formula & space group & case & theory & result & measured \\
\hline
stannite-type Cu$_2$FeSe$_4$Sn & - & +1.5% biaxial (001) strain at constant perpendicular cell length & GGA-PBEsol & density of states within about 0.4 eV of the Fermi level 0.423 states/eV per atom; largest spin moment on one atom 2.969 μB; energy relative to the unstrained cell 4.405 meV/atom; mean in-plane stress, positive in tension 2.034 GPa & - \\
Mo$_2$Pt$_2$Se$_5$Te$_3$ & P3m1 & - & PBE+D3(BJ) & density of states within about 0.4 eV of the Fermi level 0.418 states/eV per atom & - \\
Li3FeN2 & Ibam & +5.4% shear strain between [001] and [100] & RPBE & density of states within about 0.4 eV of the Fermi level 0.351 states/eV per atom; spin polarisation near the Fermi level -39.36 %; largest spin moment on one atom 0.828 μB & - \\
Bi$_3$Eu & P4/mmm & +1.5% biaxial (001) strain at constant perpendicular cell length & GGA-PBEsol & density of states within about 0.4 eV of the Fermi level 1.168 states/eV per atom; largest spin moment on one atom 6.812 μB & - \\
Ta3Si & P42/n & +1.6% uniaxial strain along [001], other dimensions held & r²SCAN & density of states within about 0.4 eV of the Fermi level 0.534 states/eV per atom; energy relative to the unstrained cell 4.373 meV/atom; uniaxial stress, positive in tension 5.155 GPa & - \\
MnFe2CoNi8 & C2/m & +2% uniaxial strain along [100], other dimensions held & GGA-PBEsol & density of states within about 0.4 eV of the Fermi level 0.899 states/eV per atom; spin polarisation near the Fermi level -38.57 %; largest spin moment on one atom 3.145 μB & - \\
paramelaconite (Cu$_4$O$_3$) & - & -4.5% biaxial strain parallel to (001) & r²SCAN & density of states within about 0.4 eV of the Fermi level 0.227 states/eV per atom; spin polarisation near the Fermi level -11.47 %; largest spin moment on one atom 0.571 μB & unstrained Cu4O3 (I41/amd): ordered moment 0.46 μB (single crystal, for Cu, single-crystal neutron diffraction) \\
ZrMoSi4 & P2 & +1.6% uniaxial strain along [001] & GGA-PBEsol & density of states within about 0.4 eV of the Fermi level 0.317 states/eV per atom & - \\
Hf$_5$N$_6$Sn & C2/m & -2.4% biaxial strain parallel to (010) & GGA-PBEsol & density of states within about 0.4 eV of the Fermi level 0.306 states/eV per atom; energy relative to the unstrained cell 18.23 meV/atom; mean in-plane stress, positive in tension -10.03 GPa & - \\
Mn$_2$S$_4$Zn & Fd$\bar{3}$m & - & GGA-PBE & density of states within about 0.4 eV of the Fermi level 0.481 states/eV per atom; spin polarisation near the Fermi level 66.18 %; largest spin moment on one atom 3.883 μB & - \\
NbS$_3$Se$_5$W$_3$ & Pm & +3.6% biaxial strain parallel to (001) & r²SCAN+rVV10 & density of states within about 0.4 eV of the Fermi level 0.220 states/eV per atom & - \\
ZrTa3Nb4N8 & P3m1 & +1% biaxial strain in the (0001) plane, other dimensions held & rev-vdW-DF2 & density of states within about 0.4 eV of the Fermi level 0.240 states/eV per atom & - \\